{"compound": "CsKS", "space_group": "F-43m", "method": "PET-OMAD-S (machine-learned potential)", "mean atomic volume [Å³ per atom]": 38}
{"compound": "(111)-oriented fluorite-type AuGa2 surface", "system": "14.1 Å thick film", "method": "PBEsol+D3", "theoretical VBM–CBM gap [eV]": 0.0, "observed": "bulk AuGa2 (CaF2 type, Fm-3m): band gap 0 eV (a metal, no gap)"}
{"compound": "Al3GaO6", "space_group": "R3", "system": "Pb-on-Al substitution (Pb_Al) (site 2 of 3), 1 out of 12", "method": "PBEsol", "theoretical largest eigenvalue gap in the neighborhood of the Fermi level [eV]": 1.920, "theoretical HOMO-LUMO gap [eV]": 0.000, "observed": "Al3GaO6 (alloy, R-3c): band gap 7.88 eV (film, XPS energy-loss onset)"}
{"compound": "N2NbV", "space_group": "P-6m2", "system": "Ta-on-Nb substitution (Ta_Nb), 25% Ta substitution", "method": "r2SCAN", "lattice parameter a [angstrom]": 2.857, "cell parameter along the c axis [angstrom]": 5.521, "average distance from the dopant site to its 6 nearest neighbors [angstrom]": 2.197, "relative change in mean atomic volume [%]": 0.035}